Ga1 In1 O3 [#8], uniaxial strain ∥ [001]: -0.8% by PBE -> electron band mass 0.19 m_e
Be1 Cd4 Te5 [#160] by AM05 -> electron band mass 0.09 m_e
P1 W1 [#109] by PBE -> bulk modulus 242 GPa
Li1 S2 Sb1 [#141] by r²SCAN (remark: doubtful) -> minimum distance from Li to any other atom 2.706 Å
ordered Mg₀.₅Zn₀.₅O [#160], -1.2% biaxial strain parallel to (0001) by r²SCAN (remark: doubtful) -> hole effective mass (harmonic mean over directions) 0.844 m_e
Au3 Co1 Cu2 Sn6 [#164] by PBE (remark: doubtful: it includes the strain energy of another functional's geometry) -> ΔE_f -0.08 eV/atom
Cr1 Nb1 Se4, freestanding sheet, ε_biax = +2.4% in plane by PBEsol -> ⟨d_NN⟩ 2.494 Å, height difference Δz between the highest and lowest atoms 3.226 Å, shortest Cr–neighbor distance in the first coordination shell 2.477 Å, maximum first-shell bond length around chromium 2.510 Å
Ge2 Sc2 Te5 [#164], +1% biaxial strain parallel to (112̄0) by rev-vdW-DF2 (remark: doubtful) -> electron band mass 0.49 m_e
Co3 Ni3 S3 Sn4 Te1 [#8] by PBEsol -> mean density of states in a window of roughly ±0.4 eV centred on E_F 0.658 states/eV per atom
NiZrO3 [R-3] by PBEsol -> volume 11.1 A^3/atom
ScYN2 [C2/m] by PBEsol -> density 5.266 g/cm^3, ⟨d_NN⟩ 2.263 Å, unit-cell parameter a 10.95 Å, b-axis lattice constant 3.311 Å, lattice parameter c 9.322 Å, β (conventional cell) 115.0 degrees
Co6 Fe1 Mn1 [#123] by r²SCAN -> net magnetic moment μ 1.95 μ_B/atom
As1 Ga6 N5 [#157], +1.2% biaxial strain parallel to (0001) by PBEsol -> volume 13.1 A^3/atom
ZnCdSc4Se8 [C2] by PBEsol (remark: doubtful) -> hole effective mass (harmonic mean over directions) 2.619 m_e
ordered GeS₁.₂₅Te₀.₂₅Se₀.₅ [#8] by HSEsol -> calculated bandgap energy 0.00 eV
Ba2 Ge1 O6 Zr1 [#225] by PBEsol (remark: without LO-TO splitting) -> top zone-centre optical mode 749 cm-1
perovskite KNiF₃, uniaxial strain ∥ [110]: -1.2% by PBE+U -> net magnetic moment μ 0.00 μ_B/atom
rutile TiO₂, pressure: 4.5 GPa by MACE-MPA-0 (machine-learned potential) -> volume 10.4 A^3/atom [lab value: TiO2 (P42/mnm) at ambient pressure: volume = 10.39 Å³/atom (300 K, diffraction)]
ordered W₀.₂₅Mo₀.₇₅N [#12], +1.5% (001) biaxial strain, out-of-plane dimension fixed by PBE -> ⟨d_NN⟩ 2.191 Å, shortest Mo–neighbor distance in the first coordination shell 2.192 Å, maximum first-shell bond length around molybdenum 2.219 Å
Ge1 Mg3 O4 [#12] by r2SCAN+rVV10 -> calculated bandgap energy 2.03 eV
Mo1 N1 Nb1 [#156], at the lattice parameters of TaNbN by PBEsol -> mean density of states in a window of roughly ±0.2 eV centred on E_F 0.672 states/eV per atom, mean Fermi velocity ⟨v_F⟩ 5.238 10⁵ m/s
Hf1 O6 Pb2 Sn1 [#38] by PBE -> volume 14.5 A^3/atom
tetragonal SrZrO₃ by HSE06 -> calculated E_g (direct) 5.370 eV
As1 Nb2 O10 Ta1 [#6] by HSE06 -> calculated bandgap energy 3.17 eV